{"compound": "InGaTe2", "space_group": "#140", "system": "+3.6% biaxial strain in the (001) plane", "method": "DFT (PBEsol)", "volume [A^3/atom]": 30.1}
{"compound": "fluorite-type LuH2", "space_group": "#225", "system": "-2% biaxial strain in the (001) plane", "measured": "unstrained LuH2 (Fm-3m): band gap = 0 eV (a metal, no gap)", "method": "rSCAN", "theoretical Eg [eV]": 0.00}
{"compound": "O3-NaCoO2", "space_group": "#166", "system": "+3% uniaxial strain along [1-100], other dimensions held", "method": "DFT (PBEsol)", "remark": "doubtful", "orientationally averaged electronic relative permittivity εr,∞": 8.575, "static refractive index n(0) averaged over directions": 2.928}
{"compound": "defect chalcopyrite HgGa2Te4", "method": "DFT (PBEsol)", "volume [A^3/atom]": 31.2}
{"compound": "Si3Sn", "space_group": "#115", "system": "+1.6% biaxial strain in the (001) plane", "method": "MACE-MPA-0 (machine-learned potential)", "lowest q = 0 optical phonon frequency ν_opt (minus sign if imaginary) [cm-1]": 111.8}
{"compound": "InGaAlN3", "space_group": "#8", "method": "PET-MAD-S 1.6 (machine-learned potential)", "volume [A^3/atom]": 12.3}
{"compound": "Ge2VSbTe5", "space_group": "#156", "system": "+1% uniaxial strain along [11-20], other dimensions held", "method": "rev-vdW-DF2", "density of electronic states g(E) within roughly 0.2 eV on either side of the Fermi level [states/eV per atom]": 0.447, "DOS spin polarization near EF [%]": 90.34, "highest spin moment of any atom [μ_B]": 2.111, "strain energy per atom [meV atom⁻¹]": 0.671, "uniaxial normal stress (compression negative) [GPa]": 0.829}
{"compound": "La2GaInO6", "space_group": "R-3", "method": "DFT (PBE)", "lowest q = 0 optical phonon frequency ν_opt (minus sign if imaginary) [cm-1]": 59.88}
{"compound": "hexagonal InGaO3", "space_group": "#194", "system": "-1.5% uniaxial strain along [0001]", "method": "DFT (PBEsol)", "me* [m0]": 0.19}
{"compound": "delafossite AgTaN2", "method": "WC", "theoretical min. direct gap [eV]": 1.120}
{"compound": "YNbO4", "space_group": "#65", "system": "at 1.5 GPa", "method": "DFT (PBEsol)", "lowest q = 0 optical phonon frequency ν_opt (minus sign if imaginary) [cm-1]": -171.2}
{"compound": "La2Pd2Cd", "space_group": "#127", "method": "PET-MAD-S 1.6 (machine-learned potential)", "ΔHf [eV/atom]": -0.80}